crystal & symmetry & case & theory & remark & result & experiment \\
\hline
Ag$_{2}$BaCaZn$_{2}$ & P-3m1, No. 164 & (11-20) surface, d$_{slab}$ = 7.0 Å & r²SCAN+SOC & - & E$_{vac}$ − E$_{F}$ 3.1 eV & - \\
CuNiSr$_{2}$ & - & thin (10-10)-oriented layer, roughly 7 angstroms thick, using the ordered phase's crystallographic axes, outermost copper atoms replaced by silver & DFT (LDA) & doubtful & average DOS within approximately ±0.2 eV of the Fermi level 0.734 states/eV per atom & - \\
BGe$_{3}$V$_{5}$ & P6$_{3}$/mcm, No. 193 & - & DFT (LDA) & - & average DOS within approximately ±0.4 eV of the Fermi level 0.755 states/eV per atom & - \\
Ag$_{8}$Cr & I4/mmm, No. 139 & - & DFT-PBEsol & without LO-TO splitting & maximum zone-center phonon frequency (no LO-TO splitting) 186 cm-1 & - \\
YbCd2 & P63/mmc & - & DFT-PBEsol & - & average DOS within approximately ±0.4 eV of the Fermi level 3.608 states/eV per atom & - \\
MnPPt$_{5}$ & P4/mmm, No. 123 & neutral N interstitial defect ($\mathrm{N_{i}}$), 28-atom host supercell, chemical potentials taken from the elemental phases & hybrid DFT (HSE06) & doubtful: it includes the strain energy of another functional's geometry & E$_{f}$ 3.2 eV & - \\
Al$_{4}$CdGa$_{2}$La & P4/mmm, No. 123 & - & BEEF-vdW & - & average DOS within approximately ±0.4 eV of the Fermi level 0.396 states/eV per atom & - \\
Ba$_{4}$Hf$_{3}$O$_{10}$ & I4/mmm, No. 139 & Sr substituting for Ba (SrBa) (9-fold site), 1 out of 8 & MGGAC & - & calculated largest spacing between adjacent energy levels near the Fermi level 4.366 eV; calculated highest occupied to lowest unoccupied eigenvalue gap 4.366 eV & - \\
Ti4C2AsP & P-6m2 & neutral C-on-As antisite, 32-atom cell, from the pure elements & PET-OMAD-S (machine-learned potential) & - & E$_{f}$ 2.9 eV & - \\
In$_{5}$RbS$_{8}$ & C2/m, No. 12 & As substituting for S (AsS) (site 4 of 4), 1 out of 16 & DFT (r2SCAN) & - & total spin magnetic moment of the cell 1 Bohr magnetons; largest atomic spin magnetic moment 0.380 Bohr magnetons & - \\
Cd$_{3}$Hg$_{2}$Te$_{5}$ & Cm, No. 8 & Cl substituting for Te (ClTe) (next to 4 Cd), 1 out of 15 & hybrid DFT (HSE06) & doubtful: it includes the strain energy of another functional's geometry & substitution energy 0.4 eV & - \\
Ni$_{2}$PtRh & I-4m2, No. 119 & (100) surface, d$_{slab}$ = 3.6 Å & DFT (r2SCAN) & - & mean nearest-neighbor separation 2.443 angstrom; extent of the slab's atomic coordinates along the surface normal 1.964 angstrom; shortest nearest-neighbor distance 2.406 angstrom & - \\
Nb$_{5}$Ta$_{3}$ & P4/mmm, No. 123 & (110) surface, d$_{slab}$ = 11.6 Å & hybrid DFT (HSE06) & - & calculated bandgap 0.0 eV & - \\
MoSe$_{8}$Ta$_{2}$W & P3m1, No. 156 & - & HISS & - & average DOS within approximately ±0.4 eV of the Fermi level 0.281 states/eV per atom & - \\
YZr4Ru5 & P4/mmm & (110) surface, 9.2 Å film & hybrid DFT (HSE06) & - & E$_{vac}$ − E$_{F}$ 4.1 eV & - \\
Hf$_{5}$Ru$_{4}$V & P4/mmm, No. 123 & (110) surface, d$_{slab}$ = 4.5 Å & hybrid DFT (HSE06) & not the ground state; doubtful & average DOS within approximately ±0.2 eV of the Fermi level 0.548 states/eV per atom & - \\
BiNaO$_{6}$Sc$_{2}$ & R3, No. 146 & neutral Bi vacancy (VBi), 40-atom host supercell & DFT-PBEsol & - & total spin magnetic moment of the cell 5 Bohr magnetons; largest atomic spin magnetic moment 0.588 Bohr magnetons & - \\
Ca4AlSn3 & I4/mcm & (101) surface, 5.3 Å film & DFT (r2SCAN) & - & E$_{vac}$ − E$_{F}$ 2.9 eV & - \\
AuCaSi$_{3}$Sr & Fmmm, No. 69 & neutral antisite Ca on the Sr sublattice (CaSr), 24-atom host supercell, chemical potentials taken from the elemental phases & DFT (LDA) & doubtful: it includes the strain energy of another functional's geometry & E$_{f}$ 0.1 eV & - \\
C$_{3}$Hf$_{5}$Sn$_{2}$ & C2/m, No. 12 & N substituting for C (NC) (site 2 of 2), 1 out of 9 & DFT (r2SCAN) & - & lattice parameter along the a axis 5.754 angstrom; length of lattice vector b 3.322 angstrom; unit-cell edge length c 17.12 angstrom; mean dopant-site bond length (CN = 6) 2.298 angstrom; atomic volume change ΔΩ/Ω$_{0}$ -0.584 % & - \\
Ti6Ni7Al16 & Fm-3m & neutral Al vacancy (12-fold site), 29-atom cell, from the pure elements & BLYP & doubtful: it includes the strain energy of another functional's geometry & E$_{f}$ 1.5 eV & - \\
C$_{6}$Mn$_{23}$ & Fm-3m, No. 225 & - & GAM & doubtful: it includes the strain energy of another functional's geometry & formation energy from the elements 0.3 eV per atom & - \\
Nb5Cu4Si4 & I4/m & Ag substituting for Cu, 1 in 12 & WC & doubtful: it includes the strain energy of another functional's geometry & substitution energy 1.0 eV & - \\
CdHg$_{3}$SeTe$_{3}$ & R3m, No. 160 & Br substituting for Se (BrSe), 1 out of 4 & DFT-PBEsol & - & substitution energy 0.0 eV & - \\
GeO$_{6}$SiSn & P312, No. 149 & - & r²SCAN+rVV10 & doubtful: it includes the strain energy of another functional's geometry & formation energy from the elements -2.3 eV per atom & - \\
rock-salt TaC & Fm-3m & (001) surface, 8.9 Å film & r²SCAN+rVV10 & - & E$_{vac}$ − E$_{F}$ 3.5 eV & work function = 4.3 eV ((001) face, experiment quoted from Aizawa) \\
HfZr2 & P6/mmm & (10-10) surface, 8.6 Å film & SevenNet-0 (machine-learned potential) & - & surface energy σ 1.4 J m-2 & - \\
Rh$_{2}$Ti & - & thin (010)-oriented layer, around 12 Å in thickness & DFT (LDA) & - & E$_{vac}$ − E$_{F}$ 5.1 eV & - \\
InCr4NiSe8 & F-43m & - & DFT-PBEsol & doubtful & average DOS within approximately ±0.4 eV of the Fermi level 0.413 states/eV per atom; spin polarization around the Fermi energy 67.59 %; largest atomic spin magnetic moment 2.842 Bohr magnetons & - \\
Fe$_{2}$Ge$_{3}$Mn$_{3}$ & P6$_{3}$/mcm, No. 193 & Os substituting for Fe (OsFe), 1 out of 8 & DFT (r2SCAN) & - & lattice parameter along the a axis 7.199 angstrom; unit-cell edge length c 4.921 angstrom; mean dopant-site bond length (CN = 8) 2.554 angstrom; atomic volume change ΔΩ/Ω$_{0}$ 0.811 % & - \\
caesium hexafluorobromate & R-3m, No. 166 & (11-20) surface, d$_{slab}$ = 14.4 Å & PBEsol+D3 & doubtful: it includes the strain energy of another functional's geometry & surface energy σ 0.2 J m-2 & - \\
As$_{6}$BiK$_{3}$Se$_{12}$ & P-3, No. 147 & neutral K vacancy (VK) (12-fold site), 44-atom host supercell, chemical potentials taken from the elemental phases & PET-OMat-S+D3(BJ) (machine-learned potential) & - & E$_{f}$ 3.0 eV & - \\